Simulation summary

Q: What does LDA give for a sheet of MnBi2Se2Te2 [R3m] (1 layer) (remark: doubtful)?
A: The ionization energy is 5.39 eV.

Task: estimate the PW91 result for MgCuAl₂ (001) [No. 63] (film 14.2 angstroms in thickness).
Answer: density of states within about 0.2 eV of the Fermi energy 0.381 states/eV per atom

Task: estimate the r2SCAN result for a Hg_{In} center in AgInTe₂ [No. 166] (1 out of 7).
Answer: cell parameter a 4.255 Å, c-axis lattice parameter 20.75 Å, mean dopant-site bond length (CN = 6) 3.075 Å and ΔV/V (per-atom volumes) -0.359 %

Q: What does LDA give for Sc₂InN₃ [No. 71] (remark: doubtful: it includes the strain energy of another functional's geometry)?
A: The formation energy referenced to the Fm3̄m phases of ScN and InN is 47.06 meV atom⁻¹.

Q: What does HSE06@PBE give for beta-Ga₂O₃ (100) [No. 12] (film 6.0 angstroms in thickness)?
A: The calculated Eg (direct) is 3.939 eV.
In the lab, bulk Ga2O3 (β, C2/m) shows a smallest direct gap of 4.9 eV (ARPES).

Q: What does PET-MAD-S 1.6 (machine-learned potential) give for Cu₂TlSe₂ (100) [No. 139] (film 5.7 angstroms in thickness)?
A: The γ_surf is 0.41 J/m^2.

Q: What does MACE-MPA-0 (machine-learned potential) give for FeCoB₂ [No. 38]?
A: The shear modulus (VRH average) is 150.6 GPa, the isotropic Young's modulus in the Voigt–Reuss–Hill (VRH) scheme is 375.0 GPa, the VRH Poisson's ratio is 0.245, the longitudinal wave velocity of the polycrystalline aggregate is 7.840 km s⁻¹, the aggregate shear-wave velocity VS is 4.556 km s⁻¹ and the Debye temperature (elastic) is 758.8 K.

Q: What does PBE give for a V_{P}⁰ center (5-fold site) in AgP₂ [No. 14] (phosphorus-rich, 24 atoms/cell)?
A: The defect formation energy is 1.62 eV.

Q: What does PBE give for the (11-20) surface of NaBiF4 [R-3m] (8.2 Å film)?
A: The E_vac − E_CBM is 2.32 eV.

Q: What does PBE give for LiCuO (100) [No. 139] (film 8.5 angstroms in thickness)?
A: The calculated E_gap is 0.00 eV.

Task: estimate the HSE06 result for a neutral N interstitial in GeSi5N8 [Pm] (28-atom cell).
Answer: calculated energy gap between occupied and unoccupied states 2.894 eV, total magnetic moment per cell 1 μB and highest spin moment of any atom 0.591 μB

Q: What does r2SCAN give for Al₄Hf₂C₅ [No. 12]?
A: The density of states within about 0.4 eV of the Fermi energy is 0.131 states/eV per atom.

Task: estimate the MACE-MPA-0 (machine-learned potential) result for Cd5S4Se [Imm2].
Answer: formation energy per atom -0.64 eV atom⁻¹

Q: What does r2SCAN give for Pd₂GaSb [No. 31]?
A: The density of states within about 0.2 eV of the Fermi energy is 0.241 states/eV per atom.

Task: estimate the r2SCAN result for Cs₂PbCdBr₅Cl [No. 47].
Answer: hole eff. mass (directional harmonic avg.) 0.214 m0

Task: estimate the PBEsol result for an Ag_{Si} center in ordered Ge₀.₅Si₀.₅O₂ [No. 65] (1 out of 4).
Answer: cell parameter a 6.205 Å, unit cell dimension b 6.199 Å, c-axis lattice parameter 2.859 Å, mean dopant-site bond length (CN = 6) 2.010 Å and ΔV/V (per-atom volumes) 5.316 %

Task: estimate the PBEsol result for NiPt (112̄0) [No. 166] (film 9.3 angstroms in thickness).
Answer: work function φ 4.63 eV

Q: What does PBE give for the (0001) surface of beta-Si3N4 [P63/m] (7.3 Å film) (remark: doubtful: it includes the strain energy of another functional's geometry)?
A: The γ_surf is 2.71 J/m^2.
In the lab, Si3N4 (phase not stated) shows a mean surface energy of 1.8 J/m² (clean powder surface).

Q: What does HSE06@PBE give for a nanosheet of ordered Hf₀.₇₅Zr₀.₂₅S₂ [No. 10] (1L)?
A: The calculated E_gap is 2.08 eV.

Q: What does PET-OMat-S (machine-learned potential) give for RuCuAl₄ (100) [No. 129] (film 4.1 angstroms in thickness)?
A: The γ_surf is 1.27 J/m^2.

Task: estimate the PBE result for BeZnSTe (112̄0) [No. 160] (film 5.9 angstroms in thickness).
Answer: ⟨dNN⟩ 2.243 Å, geometric slab thickness excluding atomic radii 4.719 Å and minimum distance between any two atoms 2.075 Å

Task: estimate the r2SCAN+D3(BJ) result for a nanosheet of orthorhombic SiP₂ [No. 55] (1L).
Answer: E_vac − E_CBM 4.14 eV

Q: What does r2SCAN give for a nanosheet of BiSbSeTe₂ [No. 6] (2 ML) (remark: doubtful)?
A: The E_vac − E_CBM is 4.39 eV.

Q: What does PBE give for a neutral Zn-on-Te antisite (2-fold site) in Hg2ZnTe3 [C2] (24-atom cell, from the pure elements)?
A: The defect formation energy is 1.11 eV.

Q: What does PBEsol give for the (10-10) surface of wurtzite AlP [P63mc] (13.4 Å film)?
A: The E_vac − E_CBM is 4.04 eV.

Q: What does PBE give for a (101) slab of WSi₂ (ca. 9 Å thick, outermost silicon exchanged for germanium)?
A: The density of states within about 0.2 eV of the Fermi energy is 0.434 states/eV per atom.

Q: What does PBE give for NiCuAl₂ [No. 123]?
A: The density of states within about 0.4 eV of the Fermi energy is 0.241 states/eV per atom.

Q: What does PBEsol give for a Nb_{Ta} center (8-fold site) in Mn5Si3-type Ta₅Si₃ (1 out of 20)?
A: The substitution energy is -0.17 eV.

Q: What does HSE06@PBE give for a nanosheet of SnSSe [No. 186] (2 ML)?
A: The calculated E_gap is 1.43 eV.
As measured, SnSSe (alloy, P-3m1) has a band gap of 1.59 eV (nanostructure, diffuse reflectance).

Task: estimate the PBE result for ceria (CeO2) [Fm-3m].
Answer: average volume per atom 13.6 Å^3/atom
In the lab, it shows a volume of 13.19 Å³/atom (295 K, diffraction).

Task: estimate the r2SCAN result for an In_{Cd} center (site 4 of 4) in Cd₂HgTe₃ [No. 6] (1 out of 8).
Answer: substitution energy 0.77 eV

Task: estimate the PBEsol result for an Al_{In} center in chalcopyrite CuInSe₂ (1 out of 8).
Answer: substitution energy -0.68 eV